First-principles data

NaInO2 (R-3m)
functional: SCAN
calculated lowest direct bandgap: 2.644 eV
measured: band gap = 3.9 eV (rhombohedral delafossite, powder, diffuse reflectance spectroscopy)

HfC (hafnium carbide) (Fm-3m, #225), at the lattice parameters of NbC
functional: DFT-PBEsol
ρ(300 K): 9.0 μΩ·cm
measured: unstrained HfC (Fm-3m): resistivity = 37 μΩ cm (295 K, handbook value)

4H-silver, -3% (0001) biaxial strain
functional: DFT (LDA)
calculated bandgap: 0.00 eV
measured: unstrained Ag (Fm-3m): band gap = 0 eV (a metal, no gap)

NaInSe2 (R-3m, #166), -1.2% (0001) biaxial strain
functional: DFT-PBEsol
unit cell dimension a: 3.921 Å
unit-cell edge length c: 21.04 Å
theoretical density: 5.258 g cm⁻³
nearest-neighbor distance averaged over all atoms: 2.807 Å
minimum first-shell coordination distance d_min of Na: 2.989 Å
d_max from Na to its first coordination shell: 2.989 Å
measured: unstrained NaInSe2 (R-3m): a = 3.972, c = 20.89 Å (powder, X-ray diffraction)

ScInN2 (P3m1), -2% biaxial strain in the (0001) plane
functional: DFT-PBEsol
calculated lowest direct bandgap: 1.493 eV

MgZn3Se4 (I-42m, #121)
functional: DFT-PBEsol
directionally averaged hole effective mass (harmonic mean): 0.279 mₑ
arithmetic mean of the Voigt and Reuss shear moduli: 23.77 GPa
modulus of elasticity (Hill average): 63.02 GPa
C11: 79.91 GPa
C12: 50.34 GPa

SrZn5 (P6/mmm, #191), at the lattice parameters of LaZn5
functional: DFT-PBEsol
nearest-neighbor distance averaged over all atoms: 2.688 Å
Sr-site bond length averaged over the 18 nearest neighbours: 3.300 Å

YGaN2 (P-4m2, #115), pressure: 7.5 GPa
functional: hybrid DFT (HSE06)
calculated bandgap: 1.60 eV

rock-salt scandium nitride (Fm-3m, #225)
functional: DFT (r2SCAN)
volume per atom: 11.4 A^3/atom
measured: volume = 10.94 Å³/atom (diffraction)

SrPd2P2 (I4/mmm, #139)
functional: DFT-PBEsol
volume per atom: 17.2 A^3/atom
measured: volume = 17.48 Å³/atom (diffraction)

ZrCoSb (F-43m, #216), at the lattice parameters of TiCoSb
functional: revTPSS
magnetic moment: 0.00 Bohr magnetons per atom

face-centered cubic gold, -1% (001) biaxial strain
functional: DFT-PBE
remark: doubtful
total energy per atom referenced to zero strain: 0.414 meV atom⁻¹

BeTe (F-43m), +1.5% biaxial strain in the (001) plane
functional: HSE06@PBE
calculated bandgap: 2.39 eV
measured: unstrained BeTe (zinc blende, F-43m): band gap = 2.8 eV (300 K, indirect, optical reflection)

WC-type niobium nitride, +2% (11-20) biaxial strain
functional: DFT (r2SCAN)
remark: without LO-TO splitting
highest phonon wavenumber at q = 0 (without LO–TO splitting): 506 1/cm

InGaP2 (P3m1, #156)
functional: HSE06@PBE
calculated lowest direct bandgap: 1.393 eV
measured: Ga0.5In0.5P (alloy, F-43m): band gap = 1.9 eV (298 K, direct, disordered, lattice-matched to GaAs, spectroscopic ellipsometry)

KCuTe (P4/nmm, #129)
functional: DFT-PBEsol
wavenumber of the lowest-lying optical phonon at the Brillouin zone centre (negative if imaginary): -37.85 1/cm